DFT results

formula & symmetry & case & measured & functional & remark & result \\
\hline
B20 AlPt & - & - & formation enthalpy = -199.9 kJ/mol, or -1.036 eV/atom (quoted from the de Boer and Pretorius compilations) & revPBE & doubtful: it includes the strain energy of another functional's geometry & E$_{f}$ -1.00 eV per atom \\
Hf2As2BrI & Pmm2 & sheet, 2 layers & - & DFT-LDA & - & mean density of states in a window of roughly ±0.2 eV centred on E$_{F}$ 0.106 states/eV per atom \\
Ti$_{2}$Ta$_{2}$NbVSi$_{12}$ & C2 & - & - & DFT (PBEsol) & - & average volume per atom 13.9 A^3/atom \\
WMo$_{2}$TaCN$_{3}$ & P3m1, no. 156 & - & - & revPBE+SOC & - & mean density of states in a window of roughly ±0.4 eV centred on E$_{F}$ 0.327 states/eV per atom \\
ordered PtSi$_{0.25}$Ge$_{0.75}$ & I4mm & - & - & r2SCAN meta-GGA & - & average volume per atom 15.7 A^3/atom \\
rock-salt ScN & Fm-3m & neutral Sc vacancy, 32-atom cell & - & DFT (PBE) & doubtful & M$_{tot}$ per cell 1.002 μ_B \\
corundum-type dititanium trioxide(10-11) slab & R-3c & 4.2 Å slab & - & DFT (PBEsol) & - & calculated min. direct gap 0.280 eV \\
ordered ZnS$_{0.5}$Se$_{0.5}$ & Cm & neutral S vacancy (VS) (site 1 of 3), 36-atom supercell, referenced to the pure elements & - & SevenNet-0 (machine-learned potential) & - & E$_{f}$ 3.63 eV \\